First-principles data

| Formula | Space group | lab value | Theory | Bulk modulus B_0 [GPa] |
|---|---|---|---|---|
| Cs₂Ge₄NiPt₃ | C222, no. 21 | - | PBEsol | 40 |
| RhTe₁₆Zn₁₅ | I4̄3m, no. 217 | - | r2SCAN+rVV10 | 53 |
| ordered TlIn₀.₅Al₀.₅P₂ | I4̄, no. 82 | - | r2SCAN | 66 |
| O₃PdSr₂ | Pmm2, no. 25 | - | r2SCAN+rVV10 | 109 |
| Ga₃GeMgN₅ | Cmc2₁, no. 36 | - | r2SCAN | 181 |
| F₈TaTl | P1̄, no. 2 | - | r2SCAN+rVV10 | 24 |
| Ga₃Hg₂La | Cmcm, no. 63 | - | r2SCAN | 64 |
| AlSiTeY | P3̄m1, no. 164 | - | r2SCAN+rVV10 | 39 |
| Bi₄O₇ | P1̄, no. 2 | bulk modulus 101 GPa (synchrotron powder XRD in a diamond anvil cell) | r2SCAN | 80 |
| Cs₂Mg₂₅Te₂₆ | P4̄m2, no. 115 | - | r2SCAN+rVV10 | 36 |
| Sr2LaV2O7 | I4/mmm | - | r2SCAN | 166 |
| Ga₁₀Ge₉N₂₆Zn₆ | P3, no. 143 | - | r2SCAN | 181 |